Co₂Mn₃S₄Br₂ [P4̄m2] was studied in r2SCAN+rVV10, where its calculated band gap of a free layer equals 1.27 eV. Within PBE, Au₂Se (gold selenide) [Pn3̄m] is found to have a volume of 29.3 Å³ per atom. Within HSE06, Cs₂CaBr₄ (cesium calcium bromide) [I4/mmm] is found to have a calculated band gap of 5.61 eV. PO₂Br [Pc] was studied in r2SCAN+rVV10, where its formation energy equals -1.56 eV per atom. calcium disilicide [I4₁/amd] was studied in r²SCAN, where its formation energy equals -0.41 eV per atom. As measured, CaSi2 (6-layer polytype, R-3m) has a formation enthalpy of -113.4 kJ/mol (powder, 298 K, Knudsen effusion mass spectrometry and microbalance). Within r²SCAN, LiLu₂NbO₆ (lithium lutetium niobium oxide) [Pmn2₁] is found to have a density of 7.11 g/cm³ and a cohesive energy of 6.70 eV/atom. Within r²SCAN, Al₂Cr₄S₇ (aluminum chromium sulfide) [P1] is found to have a magnetic moment of 0.00 μB per atom. double perovskite Cs₂NaScF₆ was studied in HSE06, where its calculated least direct gap equals 9.43 eV, its density equals 4.21 g/cm³ and its energy above competing phases equals -31 meV/atom. the Nb-Sn compound NbSn₁₃ [P4/m] was studied in r²SCAN, where its formation energy equals 0.10 eV per atom. Within r²SCAN, the Hf-Zr-Zn compound HfZrZn₂ [Fm3̄m] is found to have a shear modulus of 54 GPa and a Young's modulus of 142 GPa. Within r²SCAN, K2BeICl3 [P21] is found to have a formation energy of -1.84 eV per atom. Within r²SCAN, Na₂ZnO₂ (sodium zinc oxide) [Ibam] is found to have a density of 3.64 g/cm³, an energy above competing phases of 30 meV/atom and a cohesive energy of 3.37 eV/atom. Within r²SCAN, ScGeTe [P4/nmm] is found to have a bulk modulus of 65 GPa. Within HSE06, Mg2SnF6 [C2] is found to have a calculated least direct gap of 5.55 eV and a density of 3.58 g/cm³. Within PBE, CeRh2In [I4/mmm] is found to have a density of 9.98 g/cm³, an energy above competing phases of -1 meV/atom, a cohesive energy of 5.16 eV/atom and a states at Fermi level of 1.35 per eV per atom. Within r²SCAN, KNi₂P (potassium nickel phosphide) [P6₃/mmc] is found to have a volume of 18.8 Å³ per atom. Within r²SCAN, EuWON2 [P4/mmm] is found to have a formation energy of -1.56 eV per atom. Within r²SCAN, the Lu-Os-Be compound LuOs₃Be₂ [P6/mmm] (non-spin-polarized) is found to have a volume of 14.5 Å³ per atom. half-Heusler MnCoSb [F-43m] was studied in PBE, where its formation energy equals -0.07 eV per atom. BaPtSi₃ (barium platinum silicide) [I4mm] was studied in r²SCAN, where its magnetic moment equals 0.00 μB per atom. Pb3(CO3)2F2 [Cm] was studied in r2SCAN+rVV10, where its formation energy equals -1.77 eV per atom. PbAl₂Sb₂O₇ [R32] was studied in r²SCAN, where its formation energy equals -2.14 eV per atom. Li2HgSiO4 [I-42m] was studied in r²SCAN, where its magnetic moment equals 0.00 μB per atom. Within r²SCAN, half-Heusler MnPdSb is found to have a volume of 19.9 Å³ per atom. As measured, it has a volume of 20.16 Å³/atom (diffraction). cesium tungstate [Fd3̄m] was studied in HSE06, where its calculated band gap equals 5.21 eV. RbAlGe₃O₈ [P4₂/m] was studied in r2SCAN+rVV10, where its bulk modulus equals 178 GPa. Within r2SCAN+U, KFeCrO₄ (potassium iron chromium oxide) [Cc] is found to have a magnetic moment of 0.43 μB per atom. Within r²SCAN, SnTa₂O₆ (tin tantalum oxide) [C2/c] is found to have a volume of 13.0 Å³ per atom. Experiment gives SnTa2O6 (Cc) a volume of 12.85 Å³/atom (diffraction). SmPtH₅ (samarium platinum hydride) [Pmc2₁] was studied in r²SCAN, where its formation energy equals -0.47 eV per atom. A15 Nb₃Ga was studied in r²SCAN, where its magnetic moment equals 0.00 μB per atom. Ti₅Te₆ (titanium telluride) [C2/m] was studied in r2SCAN+D4, where its volume equals 24.4 Å³ per atom. Within PBE, KZnHfF₇ (potassium zinc hafnium fluoride) [Cmcm] is found to have a formation energy of -3.17 eV per atom.